Computed values

Formula, Symmetry, Case, Functional, Remark, Result, measured
tetragonal Na2HI, P4/mmm, -, DFT-PBEsol, without LO-TO splitting, highest zone-center phonon 324 cm⁻¹, -
tetragonal RuIn3, P4_2/mnm, "(110) plane strained biaxially by +3%, remaining dimensions unchanged", PBEsol+DMFT, -, largest lasting moment of a d shell in the paramagnet 0.050 μB; largest instantaneous moment of a d shell 1.468 μB, -
monoclinic Se (selenium), C2/m, -, r2SCAN+D3(BJ), -, volume 27 Å³ per atom, "Se (P21/c): volume = 29.81 Å³/atom (299 K, diffraction)"
trigonal ZrMoS2Te2, P3m1, -, rev-vdW-DF2, -, volume 24 Å³ per atom, -
orthorhombic C13H6F4O4Te, P2_12_12_1, -, HSE06+D3(BJ), -, electron effective mass 4.14 electron masses, -
NbPtPb, P-62m, -, PET-OMAD-S (machine-learned potential), without LO-TO splitting, highest zone-center phonon 164 cm⁻¹, -
tetragonal ScZrBi, I4/mmm, "biaxial ε_∥ = -1.5%, (110) plane", vdW-DF2, -, volume 26 Å³ per atom, -
rhombohedral CdScPS, R3m, fixed CdInPS cell, DFT-HSE06, -, calculated smallest direct gap 3.086 eV; shear modulus (Hill average) 14.68 GPa; Young's modulus (Hill average) 40.89 GPa; elastic constant C11 84.48 GPa; elastic constant C12 51.48 GPa; elastic constant C13 49.84 GPa, -